Computed values

crystal & space group & case & measured & method & remark & K$_{0}$ [GPa] \\
\hline
CsCl-type cesium bromide & - & lattice parameters and atomic positions from r2SCAN+rVV10 & bulk modulus 16 GPa (cubic, 293 K, polycrystalline average calculated from single-crystal elastic data) & AFQMC, under hydrostatic pressure & in a supercell of 4 atoms, carried to the infinite crystal by the RPA & 20 \\
NaCl-type lithium hydride & - & - & bulk modulus 35.3 GPa (polycrystal, 298 K, isothermal, 6Li isotope, Born-Mayer fit, static compression) & BEEF-vdW & - & 36 \\
B2 LaAg & - & - & bulk modulus 48.9 GPa (270 K, from measured elastic constants) & rev-vdW-DF2 & - & 56 \\
rocksalt potassium chloride & Fm-3m & - & bulk modulus 17 GPa (300 K, isothermal) & PET-MAD, Reuss's bound at 300 K, on a structure that the potential relaxed and DFT didn't & - & 16 \\
cubic cobalt(II,III) oxide & - & - & bulk modulus 190 GPa & B3LYP & - & 217 \\
MAX-phase chromium aluminum carbide & - & - & bulk modulus 166 GPa (anvil cell compression) & r2SCAN+rVV10 & - & 170 \\
uvarovite (Ca$_{3}$Cr$_{2}$Si$_{3}$O$_{12}$) & - & - & bulk modulus 162 GPa (uvarovite, powder, isothermal, static compression) & SCAN & - & 164 \\
magnesium oxide & Fm-3m & - & bulk modulus 162.8 GPa (298 K, isothermal) & DFT-HSE06 & - & 167 \\
uraninite (uranium dioxide) & - & - & bulk modulus 207 GPa (fluorite, high-pressure X-ray diffraction) & B3LYP & - & 198 \\
NaOsO3 & Pnma & - & bulk modulus 152 GPa (orthorhombic perovskite, synchrotron XRD compression to 41 GPa) & r2SCAN0 & - & 181 \\
rock-salt ZrC & Fm-3m & - & bulk modulus 206 GPa (298 K) & DFT-r2SCAN & - & 231 \\
beta-Ga2O3 & C2/m & - & bulk modulus 185 GPa (β, single crystal) & revPBE+D3 & - & 160 \\
rocksalt rubidium chloride & Fm-3m & - & bulk modulus 16.2 GPa (rock salt, single crystal, 295 K, adiabatic, ultrasonic pulse) & AM05 & - & 14 \\
gamma-copper(I) iodide & - & - & bulk modulus 36.6 GPa (powder, high-pressure neutron diffraction) & DFT-HSE06 & - & 37 \\
yttrium orthoaluminate & Pnma & - & bulk modulus 192 GPa & HSEsol & - & 220 \\
Tl & P63/mmc & - & bulk modulus 36.6 GPa (isothermal) & vdW-DF3-opt2 & - & 32 \\